Calculated properties

hexagonal Sc4GeN3 (space group P63/mmc); DFT-r2SCAN; cell parameter a 3.213 Å; lattice parameter c 23.85 Å
YVO4 (space group I41/amd), Cr substituting for V, 1 in 8; DFT-r2SCAN; cell parameter a 7.129 Å; lattice parameter c 6.279 Å; mean distance between the dopant and its 4 nearest neighbours 1.694 Å; lattice volume change on a per-atom basis -0.090 %
sulvanite-type copper vanadium selenide, Zn_Cu, 1 in every 12 substituted; DFT-r2SCAN; cell parameter a 5.611 Å; mean distance between the dopant and its 4 nearest neighbours 2.439 Å; lattice volume change on a per-atom basis 1.435 %
Sr7Au3 (space group P63mc), Ba substituting for Sr (site 1 of 3), 3.57% Ba; DFT-r2SCAN; cell parameter a 11.10 Å; lattice parameter c 7.270 Å; mean distance between the dopant and its 3 nearest neighbours 3.236 Å; lattice volume change on a per-atom basis 0.770 %
MnNi2Al3, slab model of the (110) surface, with a thickness of about 8 Å; DFT-PBEsol; cell parameter a 3.959 Å; cell length b 9.194 Å; mean nearest-neighbour distance 2.444 Å; out-of-plane distance between the outermost atoms 6.220 Å
monoclinic Ag5Al3 (space group C2/m); DFT-r2SCAN; cell parameter a 11.88 Å; cell length b 2.946 Å; lattice parameter c 9.492 Å; density 7.818 g/cm^3; mean nearest-neighbour distance 2.752 Å; interaxial angle β in the conventional cell 127.5 deg
Be12Au (space group I4/mmm), In substituting for Au, 1 in 4; DFT-r2SCAN; cell parameter a 7.366 Å; lattice parameter c 4.272 Å; mean distance between the dopant and its 20 nearest neighbours 2.749 Å; lattice volume change on a per-atom basis 1.456 %
cubic Ni3InN (space group Pm-3m), Al_In, 1 in every 8 substituted; DFT-r2SCAN; cell parameter a 3.825 Å; mean distance between the dopant and its 12 nearest neighbours 2.636 Å; lattice volume change on a per-atom basis -0.956 %
orthorhombic Ge3Si (space group Cmcm), Pb_Ge (next to 4 Ge), 1 in every 24 substituted; DFT-r2SCAN; cell parameter a 8.002 Å; cell length b 11.28 Å; lattice parameter c 3.992 Å; mean distance between the dopant and its 4 nearest neighbours 2.623 Å; lattice volume change on a per-atom basis 2.068 %
copper germanate, atomically thin sheet; DFT-r2SCAN; cell parameter a 2.929 Å; cell length b 11.08 Å; out-of-plane distance between the outermost atoms 6.267 Å
trigonal MgZn5S5Se (space group P3m1); DFT-HSE06; cell parameter a 3.895 Å; lattice parameter c 19.11 Å
triclinic RbBiH (space group P-1); DFT-PBEsol; cell parameter a 4.966 Å; cell length b 5.785 Å; lattice parameter c 7.266 Å; density 5.147 g/cm^3; mean nearest-neighbour distance 2.199 Å; Rb–neighbour distance averaged over the 3 closest atoms 3.041 Å
orthorhombic YCu3Al2 (space group Cmcm), Zr_Y, 1 in every 4 substituted; DFT-r2SCAN; cell parameter a 9.412 Å; cell length b 7.654 Å; lattice parameter c 5.249 Å; mean distance between the dopant and its 19 nearest neighbours 3.202 Å; lattice volume change on a per-atom basis -3.153 %
Heusler MnCo2Si, Ru_Mn, 1 in every 8 substituted; DFT-r2SCAN; cell parameter a 5.612 Å; mean distance between the dopant and its 8 nearest neighbours 2.439 Å; lattice volume change on a per-atom basis 1.540 %
HfZr2S6, Ta substituting for Hf in a sheet, 1 in 4; DFT-r2SCAN; cell parameter a 6.319 Å; out-of-plane distance between the outermost atoms 2.902 Å; mean distance between the dopant and its 6 nearest neighbours 2.472 Å; ΔA_atom/A_atom -1.381 %
Ag3Sn, slab model of the (100) surface, ~9 Å thick ({11-20} of the parent hexagonal lattice); DFT-PBEsol; cell parameter a 5.019 Å; cell length b 9.305 Å; mean nearest-neighbour distance 2.796 Å; out-of-plane distance between the outermost atoms 7.990 Å
huanzalaite (magnesium tungsten oxide), Sr_Mg, 25% Sr doping; DFT-HSE06; cell parameter a 4.842 Å; cell length b 5.804 Å; lattice parameter c 5.034 Å; mean distance between the dopant and its 6 nearest neighbours 2.388 Å; lattice volume change on a per-atom basis 7.820 %
barytocalcite BaCaC2O6; DFT-HSE06; cell parameter a 6.565 Å; cell length b 5.240 Å; lattice parameter c 8.177 Å [measured: a = 6.55, b = 5.244, c = 8.109 Å (barytocalcite, monoclinic, single crystal, 293 K, single-crystal XRD, on the paper's own axes)]
monoclinic HfMnO4 (space group P2/c); DFT-r2SCAN (remark: not the ground state); cell parameter a 4.745 Å; cell length b 5.205 Å; lattice parameter c 5.007 Å
MgSnSb2 (space group I-42d), Cu substituting for Mg, 1 in 10; DFT-r2SCAN; cell parameter a 6.520 Å; lattice parameter c 12.87 Å; mean distance between the dopant and its 4 nearest neighbours 2.564 Å; lattice volume change on a per-atom basis -1.623 %
tetragonal CuIn4AlSe8 (space group P-42m), S_Se (next to 1 Al and 2 In), 12.5% S doping; DFT-HSE06; cell parameter a 5.819 Å; lattice parameter c 11.30 Å; mean distance between the dopant and its 3 nearest neighbours 2.461 Å; lattice volume change on a per-atom basis -1.413 %
trigonal BaRuSbO6 (space group P312); DFT-r2SCAN; cell parameter a 5.277 Å; lattice parameter c 5.776 Å
rhombohedral HfZr2NbN4 (space group R-3m), C_N (next to 3 Hf and 3 Zr), 25% C doping; DFT-r2SCAN; cell parameter a 3.229 Å; lattice parameter c 31.44 Å; mean distance between the dopant and its 6 nearest neighbours 2.282 Å; lattice volume change on a per-atom basis 2.054 %
trigonal YSc3Al2N6 (space group P-3m1); DFT-r2SCAN; cell parameter a 3.144 Å; lattice parameter c 15.28 Å